Within hybrid DFT (HSE06), AgBiSiSe₄ [C2] (C2-ordered) (remark: doubtful: the cells may differ in a second way, such as a distortion that only some of them made, so their differences needn't come from the stated change) is found to have a calculated band gap of 1.75 eV.
Within hybrid DFT (HSE06), ZnAl4As4S [R3m] (-1.2% biaxial strain in the (0001) plane) is found to have a lattice constant a of 3.946 Å, a lattice constant c of 48.98 Å, a density of 3.810 g/cm³, a mean distance to the nearest neighbour of 2.396 Å, a shortest distance from Zn to its first shell of neighbours of 2.415 Å and a longest distance from Zn to its first shell of neighbours of 2.436 Å.
Within DFT-PBEsol, InBi [P21/m] is found to have a density of states within about 0.4 eV of the Fermi level of 0.501 states/eV per atom.
Within HSE12, La₂RhCuB₂N₂ [P4̄m2] is found to have an elastic constant C33 of 228.3 GPa, an elastic constant C44 of 68.86 GPa, a Poisson's ratio (Hill average) of 0.311, a longitudinal speed of sound in a polycrystal of 5.671 km/s, a transverse speed of sound in a polycrystal of 2.969 km/s and an elastic Debye temperature of 413.3 K.
ordered TlO₃Br₀.₅Cl₀.₅ [R3m] was studied in hybrid DFT (HSE06), where its lattice constant a equals 6.152 Å, its density equals 5.325 g/cm³ and its mean distance to the nearest neighbour equals 1.843 Å.
GaAl5P4N2 [Cm] was studied in PET-OMAD-S+D3(BJ) (machine-learned potential), where its energy of formation equals -0.59 eV/atom.
Ta2MnFeIr2Al2 [P-4m2] was studied in DFT (LDA), where its lowest optical phonon at the zone centre (negative if imaginary) equals 107.6 cm⁻¹.
ZrTi₆C₂N₅ [Cm] was studied in GFN1-xTB (tight binding), where its lowest optical phonon at the zone centre (negative if imaginary) equals 150.7 cm⁻¹.
Within SCAN+rVV10, GaSbO4 [P2/c] is found to have a median energy of the optical transitions of 9.950 eV.
hafnium(IV) oxide [Fm3̄m] (fixed NpO₂ cell) was studied in PET-OMat-S (machine-learned potential), where its shear modulus (Hill average) equals 52.76 GPa, its Young's modulus (Hill average) equals 132.2 GPa, its elastic constant C11 equals 334.8 GPa, its elastic constant C12 equals -33.42 GPa, its elastic constant C44 equals 14.61 GPa and its Poisson's ratio (Hill average) equals 0.253. Experiment gives unstrained HfO2 (P21/c) a shear modulus of 109.2 GPa (powder, sonic resonance at room temperature). Experiment gives unstrained HfO2 (phase not stated) a Young's modulus of 220 GPa and a Poisson's ratio of 0.25 (bulk value).
Within DFT-PBEsol, KSb [P21/c] is found to have a calculated band gap of 0.67 eV. When KSb (P21/c) is measured, the band gap is 0.9 eV.
Li₃CuCl₄ [R3m] was studied in DFT (r2SCAN), where its mean electron mass equals 0.47 m_e.
Within RPA@r²SCAN, Pd₂Se [P6₃/mmc] is found to have an energy of formation of -0.17 eV/atom.
Within DFT-PBEsol, MgNi₂ [Pnma] is found to have a bulk modulus of 129 GPa.
Within DFT-PBEsol, Zr₅Zn₂Al [I4/mmm] is found to have a volume of 19.1 Å³/atom.
Within MACE-MPA-0+D3(BJ) (machine-learned potential), silicon tetrahydride [I4̄3m] is found to have a volume of 12.3 Å³/atom.
Within hybrid DFT (HSE06), double perovskite LiLa₂NbO₆ (+1% [001] uniaxial strain) is found to have a calculated smallest direct gap of 5.165 eV.
Zr₂PdPtGe₂ [Pmc2₁] was studied in DFT (r2SCAN), where its density of states within about 0.4 eV of the Fermi level equals 0.244 states/eV per atom.
TiNb₂Mn₃ [P4/mmm] was studied in DFT-PBEsol, where its energy of formation equals -0.22 eV/atom.
Ag₂PdAuSn₂ [P4/nmm] was studied in DFT (LDA), where its density of states within about 0.4 eV of the Fermi level equals 0.342 states/eV per atom.
Within rVV10, C₃H₆N₈ [P1̄] (remark: doubtful) is found to have a mean electron mass of 4.27 m_e.
CrIr₃ [Pm3̄m] (+1.5% [111] uniaxial strain) was studied in OFR2, where its density of states within about 0.2 eV of the Fermi level equals 0.716 states/eV per atom, its mean Fermi velocity equals 5.722 10⁵ m/s, its spin polarisation near the Fermi level equals 40.34 %, its largest spin moment on one atom equals 1.962 μB, its energy relative to the unstrained cell equals 5.953 meV/atom and its uniaxial stress, positive in tension equals 9.338 GPa.
Within r²SCAN+D3(BJ), Ga2B3N4As [Imm2] (on the lattice of Al2B3N4As) is found to have a density of states within about 0.2 eV of the Fermi level of 0.120 states/eV per atom.
Sn₂PtS₃Se₃ [P3m1] was studied in HSE06+D3, where its volume equals 23.2 Å³/atom.
WRu₈ [I4/mmm] was studied in PET-OMat-S (machine-learned potential), where its volume equals 14.1 Å³/atom.
Within DFT (r2SCAN), LaY2In3Se6 [C2/c] (remark: doubtful) is found to have a mean electron mass of 0.85 m_e.
RbLiPbF₆ [P312] was studied in G0W0+BSE, where its binding energy of the lowest direct exciton equals 3.243 eV, its energy of the lowest bright exciton equals 4.598 eV and its refractive index at 589 nm with excitons equals 1.477.
WC-type zirconium monotelluride (+3% [11̄00] uniaxial strain) was studied in DFT (r2SCAN), where its mean transverse strain equals -0.819 %.
Within rSCAN, CoNi₇Si₂Ge₂ [Pm] is found to have a density of states within about 0.4 eV of the Fermi level of 0.436 states/eV per atom.
Within PET-OMat-S (machine-learned potential), mercury chromite [I4₁/amd] (remark: doubtful) is found to have a volume of 12.4 Å³/atom. In experiments on HgCr2O4 (Fd-3m), the volume is 11.53 Å³/atom (293 K, diffraction).
Within evGW@r²SCAN, HfAl₂F₈ [C2/m] is found to have a calculated band gap of 7.58 eV.
Within DFT-PBEsol, GdSbO₄ [I4₁/a] (remark: without LO-TO splitting) is found to have a top optical phonon of 697 cm-1.